DFT results

intermetallic TiMoRu3Co3 (P4mm) by DFT-PBEsol → volume 12.5 A^3/atom
ordered GaSe0.5S0.5 (R3m), at 1.5 GPa by PBE+D3(BJ) → volume 22.1 A^3/atom
westerveldite (FeAs), +3% biaxial strain in the (001) plane by PET-OMat-S (machine-learned potential) → volume 13.9 A^3/atom; vs experimental value: unstrained FeAs (Pnma): volume 13.81 Å³/atom (diffraction)
Ni2Si (Pnma) by SevenNet-0 (machine-learned potential) → volume 10.9 A^3/atom; vs experimental value: volume 10.92 Å³/atom (diffraction)
intermetallic CaHfAg2Sn4 (P4/mmm) by rev-vdW-DF2 → volume 23.6 A^3/atom
GeSi3O8 (C2/m), -1% uniaxial strain along [001] by rigid-ion Morse (force field) → volume 8.6 A^3/atom
CGeSi4 (P3m1) by GFN1-xTB (tight binding) → volume 18.7 A^3/atom
intermetallic Zr2Ni (I4/mcm) by MACE-MPA-0 (machine-learned potential) → volume 18.7 A^3/atom; vs experimental value: volume 18.47 Å³/atom (diffraction)
sodium lithium palladium hydride NaLiPdH4 (I-4m2) by PET-OMAD-S (machine-learned potential) → volume 11.1 A^3/atom
SnSi5C4Ge2 (P3m1), +0.5% biaxial strain in the (10-10) plane by PET-OMAD-S (machine-learned potential) → volume 14.3 A^3/atom
intermetallic HfV (P-6m2) by DFT-PBEsol → volume 17.7 A^3/atom
NaCl-type BaSe, at 2 GPa by DFT-r2SCAN → volume 35.0 A^3/atom; vs experimental value: BaSe (Fm-3m) at ambient pressure: volume 35.94 Å³/atom (diffraction)
SnGe2SiO8 (Pmmm) by rigid-ion Morse (force field) → volume 9.7 A^3/atom
ordered CsCl0.5Br0.5 (P4mm), -0.5% biaxial strain in the (001) plane by PET-OMAD-S (machine-learned potential) → volume 35.5 A^3/atom
HfSnSi2O8 (Immm) by LAK → volume 10.1 A^3/atom
copper oxide Cu2O (Pn-3m) by DFT-PBE → volume 13.4 A^3/atom; vs experimental value: volume 12.96 Å³/atom (diffraction)